BaS3 (P-421m, #113), (001)-plane biaxial strain: +1% | vdW-DF-C09 | calculated smallest direct gap: 1.313 eV [experiment: BaS3 (P-421m): optical gap = 2.6 eV (give or take 0.1, at room temperature, from a Tauc plot of transmittance, on a polycrystalline film)]
CsK2CeCl6 (R3) | MGGAC | calculated band gap: 1.8 eV
ThNa2Rb2O4 (C2/m, #12) | HSE06 hybrid DFT | calculated smallest direct gap: 3.370 eV
NbOCl2Br (C2/m, #12) | r2SCAN+D3(BJ) | volume: 24 Å³/atom
SnCaBaO4 (Cmcm, #63) | r2SCAN meta-GGA | calculated band gap: 3.4 eV
Ag3Pt (Pm-3m, #221), uniaxial ε_[111] = +3%, ε_⊥ = 0 | r2SCAN meta-GGA | density of states within about 0.2 eV of the Fermi level: 0.276 states/eV per atom | mean Fermi velocity: 10.01 10⁵ m/s | energy relative to the unstrained cell: 9.117 meV/atom | uniaxial stress, positive in tension: 5.600 GPa
Al2PSb (R3m, #160), under 1 GPa | DFT (PBEsol) | lowest optical phonon at the zone centre (negative if imaginary): 39.12 cm⁻¹ | mean lattice thermal conductivity at 300 K: 17.50 W/(m K) | lattice thermal conductivity across the c axis at 300 K: 21.21 W/(m K) | mean lattice thermal conductivity at 300 K with a single isotope of each element: 17.64 W/(m K)
Ba2SiAl (R3m, #160), cell parameters taken from Ba2GaAl | DFT (PBEsol) | mean distance to the nearest neighbour: 3.003 Å | mean distance from the Si site to its 3 nearest neighbours: 2.564 Å
Cs2KRbAg2Sb2 (Pm) | HSE06 hybrid DFT | calculated band gap: 1.7 eV
Zn5HgCdO7 (R3m, #160) | MACE-MPA-0+D3(BJ) (machine-learned potential) | shear modulus (Hill average): 23.62 GPa | Young's modulus (Hill average): 66.32 GPa | elastic constant C11: 158.1 GPa | elastic constant C12: 89.11 GPa | elastic constant C13: 84.66 GPa | elastic constant C33: 208.5 GPa
Ge3Si2C (P3m1, #156) | DFT (PBEsol) | volume: 18 Å³/atom
wurtzite BP (P63mc, #186) | evGW0@PBEsol | calculated band gap: 1.8 eV [experiment: BP (zinc blende, F-43m): band gap = 2.0 eV]
BaO4Br2 (Ccce, #68) | SOGGA | mean electronic relative permittivity: 3.438 | long-wavelength refractive index (mean over directions): 1.854
ZnPtCoZr (F-43m, #216), cell parameters taken from ZrCoNiZn | DFT-LDA | density of states within about 0.2 eV of the Fermi level: 0.774 states/eV per atom | mean Fermi velocity: 3.428 10⁵ m/s | spin polarisation near the Fermi level: -5.02 % | largest spin moment on one atom: 0.262 μB
Cs3Bi2Br9 (P-3m1) | GW (G₀W₀@r2SCAN) | calculated smallest direct gap: 4.219 eV [experiment: band gap = 2.56 eV (undoped)]
CdCu2SiTe2S2 (Fmm2, #42) | MACE-MPA-0+D3(BJ) (machine-learned potential) | formation energy: -0.3 eV/atom